Calculated properties

YB2 (yttrium diboride) [#191], lattice fixed to that of LuB2 by PBEsol -> phonon contribution to the basal-plane electrical resistivity at room temperature 11.35 μΩ-cm, c-axis resistivity due to electron-phonon scattering at room temperature 14.68 μΩ-cm, EPC constant λ 0.399, mean free path of electrons at room temperature 10.46 nm [experiment: unstrained YB2 (AlB2 type, P6/mmm): resistivity = 39 μΩ cm (single crystal, in the basal plane); unstrained YB2 (P6/mmm): resistivity = 39 μΩ cm (300 K)]
InGaAlSb3 [#44] by PET-OMAD-S (machine-learned potential) (remark: without LO-TO splitting) -> ω_max(Γ) 313 1/cm
AgNiAl3 [P3m1] by PET-OMat-S (machine-learned potential) -> Hill-averaged shear modulus GH 63.29 GPa, modulus of elasticity (Hill average) 159.0 GPa, elastic stiffness c11 190.3 GPa, elastic stiffness c12 72.65 GPa, elastic stiffness c13 58.04 GPa, elastic stiffness c33 219.8 GPa
SnGeSi4 [#119], +4.5% (001) biaxial strain, out-of-plane dimension fixed by PBEsol -> mean distance to the closest neighbouring atom 2.490 angstrom, minimum first-shell distance around Sn 2.616 angstrom, longest Sn–neighbour distance in the first coordination sphere 2.616 angstrom
ordered ZnS0.5Se0.5 [#156] by PBE -> calculated minimum direct energy gap 1.601 eV
rock salt strontium sulfide by PBE -> compression modulus 49 GPa [experiment: bulk modulus = 58 GPa (powder)]
NbAl2 [#191] by PET-MAD-S 1.6 (machine-learned potential) -> volume per atom 16.1 Å³/atom
ScAl2N3 [#156] by PBE -> heat of formation -1.38 eV atom⁻¹
Ga2AlN3 [#156], (0001) biaxial strain, ε = +1% by r²SCAN -> calculated minimum direct energy gap 2.701 eV [experiment: Ga2AlN3 (alloy, P63mc): band gap = 4.09 eV (film, photoluminescence peak)]
zinc blende indium phosphide, (110) biaxial strain, ε = -1% by PBEsol on HSE06 bands + spin-orbit coupling -> one-third of the trace of the electron mobility tensor at room temperature 3655 cm²/(V s), average in-plane electron mobility at room temperature (strain plane) 3607 cm²/(V s), μe,⊥(300 K) along the strain-plane normal 3751 cm²/(V s), orientation-averaged mobility of holes at room temperature 222.2 cm²/(V s), in-plane averaged hole mobility μh (strained plane, T = 300 K) 284.5 cm²/(V s), μh (300 K, perpendicular to the strained plane) 97.49 cm²/(V s) [experiment: unstrained InP (F-43m): electron mobility = 4600 cm²/(V s) (295 K); unstrained InP (cubic, F-43m): hole mobility = 150 cm²/(V s) (300 K)]
BeMoO4 (beryllium molybdate) [#82] by PBEsol -> Hill-averaged shear modulus GH 27.16 GPa, modulus of elasticity (Hill average) 73.35 GPa, elastic stiffness c11 123.5 GPa, elastic stiffness c12 50.49 GPa, elastic stiffness c13 70.17 GPa
purple gold (AuAl2), +2% (001) biaxial strain, out-of-plane dimension fixed by r²SCAN -> phonon contribution to the basal-plane electrical resistivity at room temperature 6.516 μΩ-cm, c-axis resistivity due to electron-phonon scattering at room temperature 6.665 μΩ-cm, EPC constant λ 0.375, mean free path of electrons at room temperature 17.08 nm [experiment: unstrained AuAl2 (Fm-3m): resistivity = 8 μΩ cm (295 K, quoted from Jan et al.); unstrained AuAl2 (face-centred cubic, Fm-3m): resistivity = 7.9 μΩ cm]
GaBP2 [#115] by PBEsol -> Hill-averaged shear modulus GH 84.03 GPa, modulus of elasticity (Hill average) 203.4 GPa, highest zone-center phonon frequency of the computed cell 675.0 1/cm, Poisson's ratio (Voigt–Reuss–Hill average) 0.211, aggregate compressional wave velocity VP 7.742 km s⁻¹, transverse acoustic velocity vT in polycrystalline form 4.688 km s⁻¹
NiAs-type cobalt arsenide by PBEsol -> density 8.417 g/cc, mean distance to the closest neighbouring atom 2.374 angstrom, lattice parameter a 3.510 angstrom, unit-cell edge length c 4.950 angstrom, average distance from the Co site to its 8 nearest neighbors 2.400 angstrom [experiment: CoAs (Pnma): density = 8.22 g/cm³ (300 K)]
hcp cadmium by r²SCAN -> room-temperature resistivity 10.4 μΩ-cm [experiment: resistivity = 6.83 μΩ cm (273 K)]
InTe [Fm-3m] by PET-OMAD-S (machine-learned potential) -> aggregate compressional wave velocity VP 3.133 km s⁻¹, transverse acoustic velocity vT in polycrystalline form 1.567 km s⁻¹, ΘD (elastic) 170.3 K [experiment: InTe (I4/mcm): Debye temperature = 169 K (single crystal, calorimetric, T^3 term of the specific heat)]
zinc blende aluminum phosphide, at p = 4 GPa by PBEsol -> me* 0.31 mₑ
cubic BAs [F-43m], +2.4% uniaxial strain along [111] by PBE+D3 (remark: without LO-TO splitting) -> ω_max(Γ) 688 1/cm [experiment: unstrained BAs (zinc blende, F-43m): highest zone-centre phonon = 698 cm⁻¹ (single crystal, 294 K, Raman spectroscopy)]
B2 RuGa by PBE -> average DOS within approximately ±0.2 eV of the Fermi level 0.945 states/eV per atom, average band velocity magnitude at EF 4.589 10⁵ m/s, Hill-averaged shear modulus GH 91.67 GPa, modulus of elasticity (Hill average) 239.2 GPa, elastic stiffness c11 297.6 GPa, elastic stiffness c12 156.9 GPa
A15 Nb3Pb by PET-MAD-S 1.6 (machine-learned potential) -> volume per atom 19.3 Å³/atom [experiment: volume = 18.30 Å³/atom (diffraction)]
antifluorite Li2Se [Fm-3m], at 4 GPa by WC -> calculated band-gap energy 2.73 eV
hexagonal titanium diboride by LDA -> volume per atom 8.2 Å³/atom [experiment: volume = 8.55 Å³/atom (diffraction)]
GeSi3 [Fmm2], +2% uniaxial strain along [100] by RPBE -> volume per atom 23.2 Å³/atom
half-Heusler MgCuSb [F-43m] by LDA -> volume per atom 18.8 Å³/atom [experiment: volume = 19.55 Å³/atom (diffraction)]
Pt2CuAl [P4/mmm] by PET-OMAD-S (machine-learned potential) -> elastic stiffness c44 96.05 GPa, Poisson's ratio (Voigt–Reuss–Hill average) 0.313, aggregate compressional wave velocity VP 4.610 km s⁻¹, transverse acoustic velocity vT in polycrystalline form 2.405 km s⁻¹, ΘD (elastic) 335.6 K
ordered Ga0.5Al0.5N [#156], lattice fixed to that of InAlN2 by GLLB-SC -> mh* (harmonic average over directions) 0.614 mₑ
CrW3 [#225] by PBEsol -> aggregate compressional wave velocity VP 5.412 km s⁻¹, transverse acoustic velocity vT in polycrystalline form 2.897 km s⁻¹, ΘD (elastic) 393.4 K
GaBAs2 [#160], (0001) biaxial strain, ε = +1.6% by r²SCAN -> volume per atom 18.6 Å³/atom
B1 yttrium monosulfide by r²SCAN -> volume per atom 21.1 Å³/atom [experiment: volume = 20.65 Å³/atom (diffraction)]
ordered CdSe0.5S0.5 [#8] by PET-OMAD-S (machine-learned potential) -> transverse acoustic velocity vT in polycrystalline form 1.712 km s⁻¹, ΘD (elastic) 193.0 K
β-mercury sulfide by PET-OMAD-S (machine-learned potential) -> volume per atom 25.3 Å³/atom [experiment: volume = 25.05 Å³/atom (diffraction)]
rutile germanium dioxide [#136] by HSE06 -> calculated band-gap energy 3.56 eV [experiment: band gap = 4.68 eV (rutile, 10 K, optical absorption)]